DFT results

In experiments on Sc2O2S (P63/mmc), a = 3.527 Å (hexagonal). Within PBEsol, Sc2O2S (P63/mmc) is found to have an a-axis length of 3.509 angstrom, a unit cell dimension c of 12.46 angstrom, a ρ of 3.849 g/cc, a mean distance to the closest neighbouring atom of 2.212 angstrom, a min. Sc–1NN distance of 2.091 angstrom and a maximum first-shell Sc–neighbour separation r_max of 2.151 angstrom.
Within CHGNet 0.3.0+D3(BJ) (machine-learned potential), SnSiO4 (Cmmm) is found to have a V/N of 10 A^3/atom.
cubic double perovskite Ba2CaMoO6 (-3% biaxial strain in the (001) plane) was studied in PBE, where its lowest zone-center optical phonon frequency (negative if imaginary) equals -133.2 cm⁻¹, its mean electronic dielectric constant ε∞ equals 4.831, its long-wavelength refractive index n∞ averaged over polarisation directions equals 2.198 and its birefringence (ne − no) equals -0.012.
Within MS2, BaB6 (barium boride) (Pm-3m) is found to have a computed energy band gap of 0.0 eV.
B-Ta2O5 (+2.4% biaxial strain in the (001) plane, other dimensions held) was studied in r²SCAN, where its mean distance to the closest neighbouring atom equals 1.910 angstrom, its min. Ta–1NN distance equals 1.848 angstrom and its maximum first-shell Ta–neighbour separation r_max equals 2.185 angstrom.
Within PBE, the Na-La-Pt compound NaLaPt10 (P6/mmm) (remark: doubtful: it includes the strain energy of another functional's geometry) is found to have a ΔEf of -0.4 eV per atom.
Within PBEsol, ordered Ba0.5Sr0.5HfO3 (P4/mmm) (+1.6% biaxial strain in the (110) plane, other dimensions held) is found to have a strain energy per atom of 7.835 meV per atom and a mean in-plane stress (negative in compression) of 6.317 GPa.
Within PBE, InNaO (indium sodium oxide) (P4/mmm) (+1.5% biaxial strain in the (001) plane, other dimensions held) is found to have a DOS near EF (about ±0.2 eV) of 0.220 states/eV per atom, a Fermi-surface average of vF of 5.168 10⁵ m/s, a strain energy per atom of 1.398 meV per atom and a mean in-plane stress (negative in compression) of 1.105 GPa.
In the lab, ZnTe (F-43m) shows a volume of 28.22 Å³/atom (diffraction). ZnTe (zinc telluride) was studied in SevenNet-0 (machine-learned potential), where its V/N equals 30 A^3/atom.
Cs4CdAsP (R3m) was studied in PBEsol, where its computed direct gap Eg,dir equals 0.996 eV.
the La-Ni-Cd compound LaNiCd (Pnma) was studied in PBE, where its ΔEf equals -0.3 eV per atom.
Within r²SCAN, PbGe2C (P3m1) (-3% biaxial strain in the (0001) plane) is found to have a computed energy band gap of 0.0 eV.